Q: What does r²SCAN give for Mn<sub>2</sub>FeGa (space group Cmcm) (remark: the magnetic order is undecided)?
A: The net magnetization is 2.23 μ_B/atom.
In the lab, Mn2FeGa (tetragonal Heusler (D0_22-type), I4/mmm) shows a saturation moment per atom of 0.1775 μB (5 K, magnetometry).

Q: What does r2SCAN+rVV10 give for HgBeSe2 (space group Pca21)?
A: The net magnetization is 0.00 μ_B/atom.

Q: What does r2SCAN+U give for CuNiHfO<sub>4</sub> (space group P-1)?
A: The net magnetization is 0.05 μ_B/atom.

Q: What does r2SCAN+rVV10 give for Ba2HgAs2 (space group Cmc21)?
A: The net magnetization is 0.00 μ_B/atom.

Q: What does r²SCAN give for Sc4N (space group Cmce)?
A: The net magnetization is 0.59 μ_B/atom.

Task: estimate the r2SCAN+rVV10 result for RbNaLiMn3P3 (space group P4mm).
Answer: net magnetization 0.00 μ_B/atom

Task: estimate the r2SCAN+D4 result for CdGaBiSe (space group R3m).
Answer: net magnetization 0.00 μ_B/atom

Q: What does r²SCAN give for Ti<sub>8</sub>Cr<sub>4</sub>InSn<sub>3</sub> (space group P-43m)?
A: The net magnetization is 0.06 μ_B/atom.